Task: estimate the r2SCAN+rVV10 result for NTe in Cmcm, orthorhombic.
Answer: cell parameter a 3.360 Å, unit-cell edge length b 10.63 Å, c 4.217 Å, crystallographic density D_x 6.247 g/cm3 and average nearest-neighbor distance ⟨d_NN⟩ 1.980 Å

Task: estimate the r²SCAN result for Ba2MnZnO2SeS in P3m1, trigonal (ferromagnetic (0001) sheets with alternating magnetization).
Answer: cell parameter a 4.159 Å, c 24.26 Å, crystallographic density D_x 4.916 g/cm3 and average nearest-neighbor distance ⟨d_NN⟩ 2.225 Å

Task: estimate the r²SCAN result for Ni2AgSn6 intermetallic in C2/m, monoclinic (under biaxial strain of +0.75% in the (001) plane).
Answer: cell parameter a 13.04 Å, unit-cell edge length b 4.220 Å, c 9.137 Å, crystallographic density D_x 7.946 g/cm3, average nearest-neighbor distance ⟨d_NN⟩ 2.659 Å and shortest bond length from Ni to its first coordination sphere 2.598 Å

Task: estimate the r²SCAN result for Sc2CoIn8 intermetallic in P4/mmm, tetragonal.
Answer: cell parameter a 4.480 Å, c 11.82 Å, crystallographic density D_x 7.474 g/cm3 and average nearest-neighbor distance ⟨d_NN⟩ 2.929 Å

As measured, FeGe (P6/mmm) has a = 4.993, c = 4.053 Å (B35 (CoSn-type) kagome, single crystal, 270 K, synchrotron single-crystal XRD).
Task: estimate the PBEsol result for kagome FeGe.
Answer: cell parameter a 4.900 Å, c 3.979 Å, crystallographic density D_x 7.736 g/cm3 and average nearest-neighbor distance ⟨d_NN⟩ 2.443 Å

Q: What does r²SCAN give for ordered In0.8Al0.2As0.1P0.1Sb0.8 in C222, orthorhombic?
A: The cell parameter a is 6.368 Å, the unit-cell edge length b is 31.86 Å, the c is 6.368 Å, the crystallographic density D_x is 5.277 g/cm3 and the average nearest-neighbor distance ⟨d_NN⟩ is 2.723 Å.

Task: estimate the r²SCAN result for TaW6Ru intermetallic in P4/mmm, tetragonal.
Answer: cell parameter a 4.479 Å, c 6.329 Å, crystallographic density D_x 18.12 g/cm3 and average nearest-neighbor distance ⟨d_NN⟩ 2.739 Å

Q: What does PBEsol give for CoFe2Ni5 intermetallic in Cmmm, orthorhombic?
A: The cell parameter a is 4.898 Å, the unit-cell edge length b is 7.049 Å, the c is 4.902 Å, the crystallographic density D_x is 9.108 g/cm3 and the average nearest-neighbor distance ⟨d_NN⟩ is 2.445 Å.